{"formula": "gold(110) surface", "sg": "Fm-3m, #225", "case": "slab thickness = 17.3 Å", "experimental value": "bulk Au (Fm-3m): band gap = 0 eV (a metal, no gap)", "xc": "PBE", "calculated band gap [eV]": 0.00}